double perovskite Cl$_6$Cs$_2$FeNa [Fm$\bar{3}$m] was studied in rVV10 (remark: in its own antiferromagnetic order), where its net magnetization equals 0.00 μB per atom. Within TASK, ZB InP (on the r2SCAN+rVV10 structure) is found to have a theoretical VBM–CBM gap of 1.84 eV. In the lab, it shows a band gap of 1.29 eV (zinc-blende). Within revTPSS, delta-NTi is found to have a speed of sound for longitudinal waves of 10.1 km s⁻¹, a transverse sound velocity of 6.03 km s⁻¹ and a θ$_{Debye}$ of 935 K. In the lab, it shows a longitudinal speed of sound of 9.4 km/s (Brillouin scattering), a transverse speed of sound of 5.72 km/s (Brillouin scattering) and a Debye temperature of 636 K (B1, calorimetric, computed per mole of metal atoms, not per mole of all atoms, low-temperature specific heat). Within PBE0, alpha-BeO$_4$S is found to have an atomic volume of 12.0 Å^3/atom. Experiment gives BeO4S (I-4) a volume of 11.59 Å³/atom (diffraction). LaFe4Sb12 [Im-3] was studied in revPBE, where its spin moment per Fe atom equals 0.36 Bohr magnetons. Within revPBE+D3, Bi$_{12}$GeO$_{20}$ [I23] is found to have a bulk modulus B of 60 GPa. Experiment gives it a bulk modulus of 63.3 GPa. hcp Tm was studied in DFT (PBE) (remark: 4f moments left out), where its net magnetization equals 0.00 μB per atom. In experiments on Tm (P63/mmc), the saturation moment per atom is 7.14 μB (extrapolated to 0 K). Within LAK, K2FeGe3Se8 [P21] is found to have a spin moment per Fe atom of 3.44 Bohr magnetons.